Computed values

TiNiNaO4 [Imma]; PBE+U; average volume per atom 11.8 Å³/atom
Ca2SiCO6 [R32]; SevenNet-l3i5 (machine-learned potential); formation energy from the elements -2.48 eV/atom
Al3In2P4As [R3m], in the Ga2Al3P4As lattice; r2SCAN; low-frequency dielectric constant 10.1
TaCr4CN4 [P3m1], on the lattice of TaNb4CN4; PBE; net magnetic moment μ 0.59 μB per atom
ordered Hf0.25Zr0.75S2 [I-42m], under 0.5 GPa; PBEsol; average volume per atom 20.0 Å³/atom
KH [Fm-3m]; PBE; bulk modulus 14 GPa; vs observed: bulk modulus 15.6 GPa (powder, high-pressure X-ray diffraction)
wurtzite ZnSe [P63mc], -0.75% biaxial strain in the (0001) plane; MS2; average volume per atom 22.4 Å³/atom; vs observed: unstrained ZnSe (P63mc): volume 22.39 Å³/atom (diffraction)
GaBP2 [P3m1]; PBEsol; calculated minimum vertical band gap 1.000 eV